Calculated properties

Compound & Space group & measured & Functional & Result \\
\hline
Ca6HfO8 & Fm-3m & - & DFT-HSE06 & calculated smallest direct gap 5.85 eV; mass density 4.19 g/cm³; formation energy ΔE$_{cp}$ relative to the most competing phases 3 meV/atom \\
LuZnGaO4 & R3m & - & DFT-HSE06 & calculated smallest direct gap 4.10 eV \\
Ca$_{5}$VN$_{5}$ & #57 & - & DFT-HSE06 & calculated smallest direct gap 2.83 eV \\
CrVO4-type GaPO$_{4}$ & #63 & GaPO4 (P3121): band gap = 7.1 eV & r2SCAN+U & calculated smallest direct gap 4.35 eV \\
La$_{3}$ScO$_{6}$ & #148 & - & DFT-HSE06 & calculated smallest direct gap 5.63 eV; calculated E$_{g}$ (with SOC) 5.62 eV; mass density 5.64 g/cm³; formation energy ΔE$_{cp}$ relative to the most competing phases 32 meV/atom \\
Cd5OS4 & I-4 & - & DFT-HSE06 & calculated smallest direct gap 1.75 eV \\
Ca$_{3}$GaN$_{3}$ & #176 & - & DFT-HSE06 & calculated smallest direct gap 2.13 eV; mass density 3.43 g/cm³; formation energy ΔE$_{cp}$ relative to the most competing phases -1 meV/atom \\
SrIn2O4 & Pnma & band gap = 3.6 eV (tunnel structure), band gap = 3.8 eV (orthorhombic, powder, UV-vis diffuse reflectance) & DFT-HSE06 & calculated smallest direct gap 3.52 eV; calculated E$_{g}$ (with SOC) 3.46 eV \\
Mn2GeO6 & P-31m & - & DFT-HSE06 & calculated smallest direct gap 3.03 eV \\
Cd$_{3}$Te$_{2}$S & #156 & - & HSE06+D3 & calculated smallest direct gap 1.05 eV; calculated E$_{g}$ (with SOC) 0.75 eV; mass density 5.70 g/cm³; formation energy ΔE$_{cp}$ relative to the most competing phases 45 meV/atom \\
CuAu-I In$_{0.5}$Al$_{0.5}$As & - & - & DFT-HSE06 & calculated smallest direct gap 1.53 eV \\
CdBr & #12 & - & DFT-HSE06 & calculated smallest direct gap 3.02 eV; calculated E$_{g}$ (with SOC) 2.90 eV; mass density 4.37 g/cm³; formation energy ΔE$_{cp}$ relative to the most competing phases 32 meV/atom \\
Ca$_{3}$CdO$_{4}$ & #44 & - & DFT-HSE06 & calculated smallest direct gap 3.72 eV \\
Ti(CO$_{3}$)$_{2}$ & #14 & - & DFT-HSE06 & calculated smallest direct gap 3.59 eV \\
frankdicksonite (BaF$_{2}$) & - & smallest direct gap = 11.0 eV (fluorite, single crystal, Γ15-Γ1 interband transition, above exciton peak, reflection spectra), band gap = 10.5 eV & DFT-HSE06 & calculated smallest direct gap 8.87 eV; calculated E$_{g}$ (with SOC) 8.74 eV \\
Na2PdO2 & Cmc21 & Na2PdO2 (orthorhombic): density = 4.6 g/cm³ (X-ray density, X-ray diffraction) & HSE06+D3 & calculated smallest direct gap 4.02 eV; mass density 5.02 g/cm³; formation energy ΔE$_{cp}$ relative to the most competing phases -104 meV/atom \\
pseudobrookite Ga$_{2}$TiO$_{5}$ & - & - & HSEsol & calculated smallest direct gap 4.79 eV; mass density 5.13 g/cm³; formation energy ΔE$_{cp}$ relative to the most competing phases 41 meV/atom \\
Ba$_{2}$MgTe$_{3}$ & #62 & - & DFT-HSE06 & calculated smallest direct gap 2.29 eV \\
AgOF & #14 & - & DFT-r2SCAN & calculated smallest direct gap 0.16 eV \\
AgCu$_{2}$SbS$_{4}$ & #121 & - & DFT-HSE06 & calculated smallest direct gap 0.70 eV \\
Cu2B2SeS3 & C2 & - & DFT-HSE06 & calculated smallest direct gap 2.54 eV; calculated E$_{g}$ (with SOC) 2.54 eV \\
LiInGe$_{2}$O$_{6}$ & #15 & - & DFT-HSE06 & calculated smallest direct gap 4.62 eV \\
V$_{2}$Si$_{2}$O$_{7}$ & #2 & - & DFT-HSE06 & calculated smallest direct gap 3.25 eV \\
ordered MgTe$_{0.8}$S$_{0.2}$ & #82 & - & DFT-HSE06 & calculated smallest direct gap 3.30 eV \\